First-principles data

HSE06@PBE predicts that a sheet of W2Se3S (+4.8% biaxial strain in its plane) has a theoretical minimum vertical band gap of 1.600 eV.
In the lab, unstrained LiTaO3 (R3c) shows a smallest direct gap of 4.9 eV (298 K). GGA-PBEsol gives ferroelectric LiTaO3 (R3c) (+1% uniaxial strain along [11-20]) a theoretical minimum vertical band gap of 3.690 eV.
HSE06@PBE predicts that ordered ZrGe0.5Si0.5O4 (#82) (-2% (001) biaxial strain) has a theoretical minimum vertical band gap of 6.709 eV.
PBE+D3(BJ) predicts that Sn3S2Se4 (#12) has a theoretical minimum vertical band gap of 0.691 eV.
In experiments on GeS (Pnma), the smallest direct gap is 1.7 eV (single crystal, 20 K, photoreflectance). GW (G0W0@PBEsol) predicts that orthorhombic germanium(II) sulfide has a theoretical minimum vertical band gap of 1.528 eV.
HSE06@PBE gives alpha-salt of tartar (#194) (+3% uniaxial deformation along [0001]) a theoretical minimum vertical band gap of 4.956 eV.
r²SCAN gives scheelite calcium wolframate a theoretical minimum vertical band gap of 4.488 eV.
r²SCAN predicts that Sc2Ge2Te5 (#164) has a theoretical minimum vertical band gap of 0.744 eV.
HSE predicts that a sheet of Ge2In2S5 has a theoretical minimum vertical band gap of 1.458 eV.
r²SCAN gives Ga3AsP2O12 (C2) (+1.6% biaxial strain in the (100) plane) a theoretical minimum vertical band gap of 4.747 eV.
HSE06@PBE gives ordered In0.5Ga0.5P0.5As0.5 (#160) (+1% (0001) biaxial strain) a theoretical minimum vertical band gap of 0.469 eV.
GW (G0W0@PBE) predicts that lanthanum orthotantalate (LaTaO4) (#115) has a theoretical minimum vertical band gap of 3.789 eV.